First-principles data

Compound, Symmetry, Case, Method, Remark, Volume [Å3/atom], experimental value
VNi, P21/m, -1.6% uniaxial strain along [010], MEAM (force field), -, 12.4, -
Ag2NaCsTe2, P-3m1, -, r²SCAN+D3(BJ), -, 30.3, -
ordered Sn0.5Ge0.25Si0.25, P-4m2, -, DFT (PBEsol), -, 27.7, -
ZrS2, R-3m, -, r²SCAN+rVV10, -, 23.4, -
InMgZr2, Cmmm, -, DFT (LDA), -, 20.7, -
ordered AlAs0.8Sb0.2, I-4m2, -, GFN1-xTB (tight binding), -, 22.4, -
Nb2CaO6, C2/m, +0.5% biaxial strain in the (001) plane, hybrid DFT (HSE06), -, 13.8, unstrained Nb2CaO6 (Pbcn): volume = 12.41 Å³/atom (diffraction)
AlGaTeSSe, P1, -, DFT (r2SCAN), -, 26.6, -
L12 TiPt3, Pm-3m, at 12 GPa, hybrid DFT (HSE06), -, 14.3, TiPt3 (Pm-3m) at ambient pressure: volume = 14.80 Å³/atom (diffraction)
Sr2TeI2, P-3m1, -, vdW-DF2, -, 45.5, -
MnAu4, C2/m, -, hybrid DFT (HSE06), not the ground state, 17.3, -
AgZr4Mg, P4/mmm, -, DFT (PBEsol), -, 21.4, -
RhNi3Mg8, C2/m, -, r²SCAN+rVV10, -, 16.4, -
MgYZn2Hg, I-4m2, -, MACE-MPA-0 (machine-learned potential), -, 21.0, -
AgBPbO4, I-4, -, DFT (r2SCAN), -, 13.9, -
AlKSiO4, I-4, -, vdW-DF-cx, -, 15.5, AlKSiO4 (P63): volume = 14.32 Å³/atom (diffraction)
Al4BAs3Bi2, R3m, -, DFT (PBEsol), -, 24.3, -
LuLi3Br6, R3, -, DFT (r2SCAN), -, 25.6, -
Pd2CuMg, P4/mmm, -, PET-OMat-S (machine-learned potential), -, 14.6, -
Au2RhSc, P4/mmm, -1.5% uniaxial strain along [110], AM05, -, 16.1, -
NiFe2Mn, I4/mmm, -, HSE12s, doubtful, 13.6, -
Ba2BiSbO6, R-3, -, hybrid DFT (HSE06), -, 15.6, volume = 15.66 Å³/atom (diffraction)
AlAuRuMn, F-43m, -, DFT (PBEsol), -, 14.2, -
Tl2Sc2SSe3, P3m1, -, DFT (LDA), -, 23.2, -